DFT results

1. hexagonal Pt2Ge (P6_3/mmc), at 10 GPa: PET-OMAD-S (machine-learned potential) V/N 14.4 A^3/atom
2. tetragonal LuAgSSe (I4_1md): GGA-PBE V/N 22.7 A^3/atom
3. Zr3TiN4 (Pm-3m): AM05 V/N 11.3 A^3/atom
4. tetragonal Ca2Cd6SiGe (P4mm): MACE-MPA-0 (machine-learned potential) V/N 24.6 A^3/atom
5. tetragonal NiMo (P4/mmm): LDA V/N 12.4 A^3/atom
6. NiAs-type chromium monoantimonide, +3.6% biaxial strain in the (10-10) plane: GGA-PBEsol V/N 20.1 A^3/atom; vs lab value: unstrained CrSb (P63/mmc): volume 19.88 Å³/atom (diffraction)
7. tetragonal Pb2SnNbO6 (P4/mmm), at 10 GPa: PET-OMat-S (machine-learned potential) V/N 13.3 A^3/atom
8. tetragonal Sr2ScNbO6 (P4/mmm): GGA-PBE V/N 13.7 A^3/atom
9. orthorhombic InB2N3 (Cmc2_1): GGA-PBE V/N 8.6 A^3/atom
10. rhombohedral TiNbN2 (R-3m): MACE-MPA-0 (machine-learned potential) V/N 10.2 A^3/atom
11. orthorhombic NbMoC2 (Pmm2), +1% biaxial strain in the (001) plane: GGA-PBEsol V/N 10.9 A^3/atom
12. orthorhombic Ni6In2BiSb (Pmm2): PET-OMat-S (machine-learned potential) V/N 16.3 A^3/atom